Computed values

| formula | space group | system | theory | result | lab value |
|---|---|---|---|---|---|
| C22H12N2O2S | P-1 | P = 1.5 GPa | AK13 | calculated smallest direct gap 1.040 eV | - |
| La2MoO6 | I-42m | P = 3 GPa | DFT-HSE06 | calculated smallest direct gap 5.060 eV; median energy of the optical transitions 9.507 eV | La2MoO6 (I-42m) at ambient pressure: band gap 3.65 eV (powder, absorption edge from reflection spectrum) |
| Cu2ZnCdGa2S6 | P1 | -1.2% biaxial strain in the (001) plane | DFT-HSE06 | calculated smallest direct gap 1.670 eV; hole mass (harmonic mean over directions) 0.513 m_e; energy relative to the unstrained cell 2.695 meV/atom; mean in-plane stress, positive in tension -1.817 GPa | - |
| Ga2O2ClBr | Pmm2 | - | DFT (LDA) | calculated smallest direct gap 2.676 eV | - |